Simulation summary

When ordered Cd0.5Zn0.5S [P3m1, trigonal] is calculated with PBE+D4 (remark: without LO-TO splitting), the ω_max(Γ) is 325 cm⁻¹.

We ran PW91 on face-centered cubic Rh and found that its cell volume per atom is 14 Å³ per atom. Measurements on Rh (Fm-3m) find a volume of 13.75 Å³/atom (diffraction).

We ran PBEsol on Hf2RuNiSi2 [R-3m] (at 3 GPa) and found that its computed VBM–CBM gap is 0.0 eV.

We ran r²SCAN on tetragonal SiS2 [I-42d, tetragonal] (-0.8% biaxial strain parallel to (001)) and found that its computed direct gap Eg,dir is 3.640 eV.

When cubic perovskite SrNbO3 [Pm-3m, cubic] is calculated with LAK, the cell volume per atom is 14 Å³ per atom. When SrNbO3 (Pnma) is measured, the volume is 13.07 Å³/atom (diffraction).

When HfTi2N3 (hafnium titanium nitride) [I4/mmm, tetragonal] (+1.5% biaxial strain parallel to (001)) is calculated with PET-MAD-S 1.6 (machine-learned potential), the cell volume per atom is 11 Å³ per atom.

We ran r²SCAN on ScAl3O6 (scandium aluminum oxide) [Cm, monoclinic] and found that its harmonic average of the effective mass of holes over crystal directions is 2.230 m_e.

We ran PBE+U on Co2SnWO7 (cobalt tin tungsten oxide) [Cm, monoclinic] (remark: doubtful) and found that its electron effective mass m* is 0.94 m_e.

We ran PET-OMat-S (machine-learned potential) on Li4ScNbN4 (lithium scandium niobium nitride) [P2/m, monoclinic] and found that its formation enthalpy is -1.0 eV atom⁻¹.

We ran LAK on ordered MnGa0.5Al0.5Sn [P4mm, tetragonal] (collinear AFM, moments changing sign from one (001) plane to the next) and found that its density of states within about 0.4 eV of the Fermi energy is 0.445 states/eV per atom and its highest spin moment of any atom is 3.418 μ_B.

We ran PBEsol on AgInCr4Se8 (silver indium chromium selenide) [F-43m, cubic] (-2.25% biaxial (111) strain at constant perpendicular cell length) and found that its density of states within about 0.4 eV of the Fermi energy is 0.129 states/eV per atom, its spin polarization near the Fermi level is 40.58 %, its highest spin moment of any atom is 2.726 μ_B, its strain energy per atom is 12.51 meV/atom and its average in-plane normal stress (+ tensile, − compressive) is -4.294 GPa.

We ran r²SCAN on Hf3C2 (hafnium carbide) [P6_3/mmc, hexagonal] (remark: doubtful) and found that its cell volume per atom is 15 Å³ per atom.

When CuAu-ordered CuInS2 is calculated with PBEsol, the minimum optical phonon frequency ω_min at the Γ point (imaginary modes negative) is 61.90 cm⁻¹.

We ran PBEsol on PbCdSSe [Pmm2, orthorhombic] and found that its cell volume per atom is 31 Å³ per atom.

When LuGaO3 (lutetium gallium oxide) [P3m1, trigonal] (-3.6% biaxial strain parallel to (0001)) is calculated with PBEsol (remark: doubtful), the computed direct gap Eg,dir is 1.798 eV.

When intermetallic Ca3Cd8 [Im-3m, cubic] is calculated with PBEsol, the cell volume per atom is 25 Å³ per atom.